Calculated properties

According to r2SCAN+rVV10, Pd2GaBr7 [P-1] has a density of 4.69 g/cm³, an energy above competing phases of 32 meV/atom and a cohesive energy of 2.80 eV/atom.
According to r2SCAN linear response, mean field, La3DyFe4O12 [Pm] has a mean-field Néel temperature by linear response of 878 K.
At the the learned potential PET-MAD, at its own relaxed structure and not DFT's level, Zr6Hg2O [Fm-3m] shows a volume in a learned potential, at its own relaxed structure of 19.77 Å³ per atom, a formation energy in a learned potential, at its own relaxed structures of -0.735 eV per atom and an energy above rivals in a learned potential, at its own relaxed structures of 81 meV per atom.
According to r2SCAN+rVV10, Fe(IO3)3 [R-3] has a formation energy of -0.6 eV per atom.
At the r2SCANh level, Ca2GeSiN4 [Cm] shows a calculated band gap of 3.1 eV.
At the r2SCAN+U level, LiCo3O4 [Cmmm] shows a density of 5.54 g/cm³.
According to DFT (r2SCAN), Si5TeO12 [C2] has a volume of 16 Å³ per atom.
At the DFT (r2SCAN) level, KCeGeSe4 [P2_1] shows a magnetic moment of 0.1 μB per atom.
At the DFT (r2SCAN) level, FeAu2(CN)4 [C2/m] shows a density of 5.16 g/cm³, an energy above competing phases of 360 meV/atom and a cohesive energy of 5.23 eV/atom.
At the r2SCAN+rVV10 level, K2TlBi [Fm-3m] shows a bulk modulus of 20 GPa.
At the LDA against the same mixture level, Cs3MnF5 [P4/mmm] (compare: mixture) shows an energy in LDA above the mixture of its competing phases of 3 meV per atom.
According to r2SCAN+D4, AsCl3 [Pnma] (species: Cl2) has an energy to give off Cl2 of 2.37 eV per molecule and a mass that the first step gives off as Cl2 of 58.7 %.
At the DFT (r2SCAN) level, LaAuO2 [Pnnm] shows a volume of 17 Å³ per atom.
According to DFT (r2SCAN), CaRe4Al8 [I4/mmm] has a density of 7.84 g/cm³, an energy above competing phases of 40 meV/atom, a cohesive energy of 5.02 eV/atom and a states at Fermi level of 0.42 per eV per atom.
According to r2SCAN+U, Mn3O2F6 [C2/m] has a largest atomic moment of 3.32 μB, a magnetisation of 0.00 T and a lead of parallel spins over the best other order of -9 meV per magnetic atom.
At the G0W0 from r2SCAN level, BaHgO2 [R-3m] shows a calculated excess of the least direct gap over the band gap by G0W0, before the exciton of 0.07 eV.
According to DFT (r2SCAN), hexagonal ZrP [P6_3/mmc] has a density of 5.42 g/cm³, an energy above competing phases of -266 meV/atom, a cohesive energy of 6.10 eV/atom and a states at Fermi level of 0.31 per eV per atom. In experiments on it, the density is 5.57 g/cm³ (β, X-ray).
At the DFT (r2SCAN) level, Ca3MgN [P2_1/m] (element: F) shows a mean binding energy of F in the voids of 6.19 eV per atom, a swelling on filling with F of 5.3 %, a F atoms taken up per formula unit of 1, an energy above rivals once filled with F of 83 meV per atom and a mean binding energy of the F that fills it of 6.19 eV.
At the hybrid DFT (HSE06) level, Li2ThP2 [P-3m1] shows a calculated band gap of 1.7 eV.
At the DFT (PBE) level, A15 Cr3Os shows a volume of 12 Å³ per atom. As measured, Cr3Os (Pm-3n) has a volume of 12.85 Å³/atom (diffraction).
According to DFT (PBE), SrRuO3 [Pnma] has a magnetic moment of 0.4 μB per atom. In the lab, SrRuO3 (Pnma) shows a net moment of 0.324 μB/atom (roughly, extrapolated to 0 K, by SQUID magnetometry, on a single crystal).
According to DFT (PBE), Sb2O3 [Pnma] has a formation energy of -1.3 eV per atom. As measured, Sb2O3 (phase not stated) has a formation enthalpy of -708.8 kJ/mol (298 K).
According to DFT (PBE), LuPt2Sb [P6_3/mmc] has a density of 14.10 g/cm³, an energy above competing phases of 106 meV/atom, a cohesive energy of 5.38 eV/atom and a states at Fermi level of 0.66 per eV per atom.
At the PBEsol+U+V (U and V by linear response) level, tetragonal CsAuCl3 perovskite [I4/mmm] (element: Au) shows a largest moment of an atom by PBEsol+U+V of 0.00 μB.